Calculated properties

## Pt3Li2B (#212)
SCAN results
lattice constant a: 6.735 Å
lab value: a = 6.755 Å (diffraction)

## calcium carbide (CaC2) (#139)
revTPSS results
energy of formation: -0.12 eV per atom
lab value: formation enthalpy = -59.1 kJ/mol (298 K)

## YCrO4 (I41/amd)
HSE06 hybrid DFT results
calculated least direct gap: 2.32 eV

## Li2WO3(TeO3) (P21/c)
DFT (PBE) results
calculated least direct gap: 3.54 eV

## neodymium zirconate (Nd2Zr2O7) (#227)
optB86b-vdW results
remark: without LO-TO splitting
top optical phonon: 740 cm⁻¹

## CdCl2-type nickel(II) chloride
PBE+U results
spin moment of Ni: 1.70 μB
lab value: ordered moment = 2.11 μB (for Ni)

## calcium iodide (CaI2) (#164)
HSE06, corrected for spin-orbit coupling results
calculated band gap: 4.67 eV
lab value: band gap = 6.0 eV

## niobium tin carbide MAX phase
DFT-LDA results
elastic constant C33: 288 GPa
elastic constant C44: 116 GPa
elastic constant C66: 87.9 GPa

## Lu7CsSe11 (#64)
DFT (PBE) results
lattice constant a: 16.082 Å
lattice constant b: 13.984 Å
lattice constant c: 19.708 Å
lab value: a = 15.849, b = 13.858, c = 19.509 Å (293 K, diffraction, on the paper's own axes)

## Bi4Pb7Se13 (#12)
vdW-DF2 results
energy of formation: -0.52 eV per atom

## alpha-sodium aluminum fluoride, at the r2SCAN geometry
diffusion Monte Carlo results
cohesive energy: 4.70 eV per atom

## defect stannite In2HgTe4
PBE0 results
elastic constant C33: 35.8 GPa
elastic constant C44: 17.8 GPa
elastic constant C66: 25.3 GPa
lab value: C33 = 44.7 GPa (defect stannite, single crystal, 77 K, ultrasonic), C44 = 21.4 GPa (defect stannite, single crystal, 77 K or room temperature, ultrasonic pulse superposition), C66 = 24.1 GPa (defect stannite, single crystal, 77 K, ultrasonic)

## fluorite CdF2 (Fm-3m)
revPBE+D3 results
highest phonon at Γ with LO-TO splitting: 363 cm⁻¹
LO phonon at Γ: 363 cm⁻¹
lab value: zone-centre LO phonon = 394 cm⁻¹ (fluorite, single crystal, infrared)

## defect chalcopyrite CdGa2S4 (I-4)
r²SCAN0 results
calculated least direct gap: 4.33 eV
lab value: smallest direct gap = 3.25 eV (thiogallate, 300 K, forbidden transition, optical)

## cubic lanthana (#206)
rVV10 results
energy of formation: -3.62 eV per atom
lab value: La2O3 (A-type, P-3m1): formation enthalpy = -1794 kJ/mol

## KCN (Pmmn)
optB88-vdW results
remark: in the model cell's axes, which needn't be the real crystal's
elastic constant C11: 29.6 GPa
elastic constant C12: 3.1 GPa
elastic constant C13: 23.2 GPa
elastic constant C33: 44.2 GPa
elastic constant C44: 2.6 GPa
elastic constant C66: 4.0 GPa

## monoclinic copper(II) fluoride (#14)
HSEsol results
calculated least direct gap: 4.73 eV

## rutile-type iron(II) fluoride
DFT (PBE) results
remark: in its own antiferromagnetic order
net moment: 0.00 μB per atom
lab value: FeF2 (amorphous): saturation moment per atom = 1.3 μB (film, approximate; saturated at high field, below 21 K, magnetization)

## zinc germanate (Zn2GeO4) (#148), at the r2SCAN geometry
DD-r²SCANH with spin-orbit coupling results
calculated least direct gap: 5.67 eV
lab value: band gap = 4.68 eV

## A15 Nb3Al (Pm-3n)
revTPSS results
longitudinal speed of sound: 5.51 km/s
transverse speed of sound: 2.30 km/s
Debye temperature: 287 K
lab value: longitudinal speed of sound = 5.76 km/s (polycrystal, 300 K), Debye temperature = 290 K

## mixed-valence perovskite AuCsCl3
BLYP results
volume: 36.4 Å³ per atom
lab value: volume = 30.49 Å³/atom (diffraction)

## α-tin monoselenide
B3LYP results
remark: of the electrons alone, at long wavelengths
refractive index: 2.86
birefringence: 0.382
lab value: refractive index = 3.9 (orthorhombic distorted rock salt, 300 K)

## gillespite I (FeBaSi4O10)
r²SCAN0 results
elastic constant C33: 97.5 GPa
elastic constant C44: 19.9 GPa
elastic constant C66: 50.3 GPa

## Sr-åkermanite (strontium magnesium disilicate)
DFT-LDA results
energy of formation: -3.32 eV per atom
lab value: formation enthalpy = -921.74 kcal/mol (298 K)

## sursassite (Mn2Al3Si3O14H3)
DFT (PBE) results
lattice constant a: 8.762 Å
lattice constant b: 5.811 Å
lattice constant c: 9.774 Å
cell angle β: 109.48 degrees

## Zn2CaP2 (#164)
optB88-vdW results
lattice constant a: 4.038 Å
lattice constant c: 6.809 Å
lab value: a = 4.038, c = 6.836 Å (diffraction)

## Mn4Be3Si3O12S (#218)
LAK results
remark: in its own antiferromagnetic order
net moment: 0.00 μB per atom

## Cr2O3 (R-3c)
DFT (PBEsol) results
remark: the highest polar mode's
TO phonon at Γ: 626 cm⁻¹

## zirconium dodecaboride (ZrB12) (#225)
BEEF-vdW results
elastic constant C33: 436 GPa
elastic constant C44: 255 GPa
elastic constant C66: 255 GPa
lab value: C44 = 265 GPa (low-temperature measurement)

## wurtzite AlN (P63mc)
DFT (PBEsol) results
remark: of the electrons alone, at long wavelengths
refractive index: 2.14
birefringence: 0.0539
lab value: refractive index = 2.19 (at 589 nm)

## D022 Pd3Ta (#139)
r²SCAN+D4 results
energy of formation: -0.49 eV per atom
lab value: formation enthalpy = -144.4 kJ/mol (direct synthesis calorimetry at 1473 K)

## Li2SO4·H2O (#4), at the r2SCAN geometry
DD-RSH-CAM results
calculated least direct gap: 11.17 eV